With DFT (LDA), we obtain for rhombohedral AlInSe3 (space group R3m) a C13 of 17.74 GPa, a C33 of 43.17 GPa, a C44 of 9.39 GPa and a ν (Hill average) of 0.293. Calculations on tetragonal CaGe2MnPd (space group I-4m2) with DFT (PBEsol) yield a C13 of 69.80 GPa, a C33 of 155.3 GPa, a C44 of 44.35 GPa, a max. atomic spin moment ms of 3.002 Bohr magnetons, a ν (Hill average) of 0.305 and a polycrystalline P-wave velocity of 4.580 km/s. Calculations on tetragonal AgAu2Zn (space group P4/mmm) with DFT (PBEsol) yield a C13 of 141.1 GPa, a C33 of 151.9 GPa, a C44 of 59.28 GPa, a ν (Hill average) of 0.419, a polycrystalline P-wave velocity of 3.467 km/s and a S-wave velocity of the polycrystalline material of 1.296 km/s. Calculations on tetragonal AuFe2Pd3 (space group P4/mmm) with DFT (PBEsol) yield a C13 of 159.8 GPa, a C33 of 254.2 GPa, a C44 of 86.20 GPa, a max. atomic spin moment ms of 2.999 Bohr magnetons, a ν (Hill average) of 0.341 and a polycrystalline P-wave velocity of 4.777 km/s. Calculations on tetragonal Ga4MnRu5 (space group P4/mmm) with DFT (PBEsol) yield a C13 of 179.2 GPa, a C33 of 341.0 GPa, a C44 of 134.8 GPa, a max. atomic spin moment ms of 2.608 Bohr magnetons, a ν (Hill average) of 0.295 and a polycrystalline P-wave velocity of 6.017 km/s. Calculations on tetragonal CCrGeMn2 (space group I4/mcm) with DFT (PBEsol) (remark: doubtful) yield a C13 of 106.7 GPa, a C33 of 481.8 GPa, a C44 of 81.87 GPa, a ν (Hill average) of 0.285, a polycrystalline P-wave velocity of 7.047 km/s and a S-wave velocity of the polycrystalline material of 3.864 km/s. With DFT (PBEsol), we obtain for tetragonal MnSiSr (space group P4/nmm) a C13 of 18.73 GPa, a C33 of 34.44 GPa, a C44 of 19.02 GPa, a max. atomic spin moment ms of 2.072 Bohr magnetons, a ν (Hill average) of 0.208 and a polycrystalline P-wave velocity of 4.037 km/s. Calculations on rhombohedral Co2Cu5 (space group R-3m) with DFT (PBEsol) yield a C13 of 106.0 GPa, a C33 of 326.8 GPa, a C44 of 58.29 GPa, a max. atomic spin moment ms of 1.630 Bohr magnetons, a ν (Hill average) of 0.322 and a polycrystalline P-wave velocity of 5.531 km/s. Calculations on hexagonal FeNi2 (space group P-62m) with DFT (PBEsol) yield a C13 of 121.3 GPa, a C33 of 398.3 GPa, a C44 of 46.16 GPa, a max. atomic spin moment ms of 2.657 Bohr magnetons, a ν (Hill average) of 0.336 and a polycrystalline P-wave velocity of 6.015 km/s. With DFT (PBEsol), we obtain for tetragonal AlPtY2 (space group P4/mmm) a C13 of 67.41 GPa, a C33 of 101.2 GPa, a C44 of 48.38 GPa, a ν (Hill average) of 0.305, a polycrystalline P-wave velocity of 4.263 km/s and a S-wave velocity of the polycrystalline material of 2.258 km/s. With DFT (PBEsol), we obtain for trigonal AgCl6Rb2Rh (space group P-3m1) a C13 of 3.64 GPa, a C33 of 25.98 GPa, a C44 of 1.92 GPa and a ν (Hill average) of 0.314. Calculations on trigonal MgS4Se4Zn7 (space group P3m1) with DFT (PBEsol) yield a C13 of 41.36 GPa, a C33 of 127.5 GPa, a C44 of 21.74 GPa and a ν (Hill average) of 0.322. Calculations on rhombohedral Ni6Pd (space group R-3m) with DFT (r2SCAN) yield a C13 of 123.9 GPa, a C33 of 371.0 GPa, a C44 of 83.01 GPa, a max. atomic spin moment ms of 0.849 Bohr magnetons, a ν (Hill average) of 0.303 and a polycrystalline P-wave velocity of 5.902 km/s. With DFT (PBEsol), we obtain for tetragonal AgCdCuSiTe4 (space group I-4) a C13 of 44.49 GPa, a C33 of 64.73 GPa, a C44 of 25.94 GPa and a ν (Hill average) of 0.339. With DFT (r2SCAN), we obtain for rhombohedral GeMn3 (space group R-3m) a C13 of 49.56 GPa, a C33 of 257.4 GPa, a C44 of 70.39 GPa, a max. atomic spin moment ms of 3.235 Bohr magnetons, a ν (Hill average) of 0.227 and a polycrystalline P-wave velocity of 5.561 km/s. In the lab, GeMn3 (hexagonal, breathing kagome, P63/mmc) shows an ordered moment of 2.2 μB (for Mn, 10 K, polarized neutron diffraction). With DFT (PBEsol), we obtain for rhombohedral Cu2NiPd (space group R-3m) a C13 of 123.1 GPa, a C33 of 328.1 GPa, a C44 of 62.29 GPa, a max. atomic spin moment ms of 0.082 Bohr magnetons, a ν (Hill average) of 0.326 and a polycrystalline P-wave velocity of 5.384 km/s. Calculations on hexagonal CsSe4TlY2 (space group P-6m2) with DFT (PBEsol) yield a C13 of 26.61 GPa, a C33 of 78.11 GPa, a C44 of 24.63 GPa, a ν (Hill average) of 0.263, a polycrystalline P-wave velocity of 3.520 km/s and a S-wave velocity of the polycrystalline material of 1.996 km/s. Calculations on BeCd2SeTe2 (space group I-4m2) with DFT (PBEsol) yield a C13 of 42.23 GPa, a C33 of 73.90 GPa, a C44 of 26.16 GPa, a ν (Hill average) of 0.325, a polycrystalline P-wave velocity of 3.688 km/s and a S-wave velocity of the polycrystalline material of 1.877 km/s. With DFT (PBEsol), we obtain for tetragonal Fe3Pd5 (space group P4/mmm) a C13 of 158.8 GPa, a C33 of 276.1 GPa, a C44 of 107.8 GPa, a max. atomic spin moment ms of 3.063 Bohr magnetons, a ν (Hill average) of 0.316 and a polycrystalline P-wave velocity of 5.345 km/s. Calculations on rhombohedral AsIn7P6 (space group R3m) with DFT (PBEsol) yield a C13 of 37.10 GPa, a C33 of 121.2 GPa, a C44 of 27.45 GPa, a ν (Hill average) of 0.292 and an empirically estimated Vickers hardness of 4.741 GPa. Calculations on tetragonal GaInNa2Se4 (space group I-4) with DFT (PBEsol) yield a C13 of 24.97 GPa, a C33 of 22.07 GPa, a C44 of 14.17 GPa, a ν (Hill average) of 0.365, a polycrystalline P-wave velocity of 3.008 km/s and a S-wave velocity of the polycrystalline material of 1.386 km/s. Calculations on tetragonal Co4Fe5Ni (space group P4/m) with DFT (PBEsol) yield a C13 of 199.8 GPa, a C33 of 251.3 GPa, a C44 of 146.3 GPa, a max. atomic spin moment ms of 2.747 Bohr magnetons, a ν (Hill average) of 0.344 and a polycrystalline P-wave velocity of 6.041 km/s. With DFT (PBEsol), we obtain for tetragonal AuNbZr2 (space group P4/mmm) a C13 of 113.7 GPa, a C33 of 172.6 GPa, a C44 of 63.20 GPa, a ν (Hill average) of 0.363, a polycrystalline P-wave velocity of 4.392 km/s and a S-wave velocity of the polycrystalline material of 2.038 km/s. Calculations on hexagonal GaNiTa (space group P-6m2) with DFT (PBEsol) yield a C13 of 129.5 GPa, a C33 of 310.4 GPa, a C44 of 88.74 GPa, a ν (Hill average) of 0.297, a polycrystalline P-wave velocity of 5.161 km/s and a S-wave velocity of the polycrystalline material of 2.772 km/s.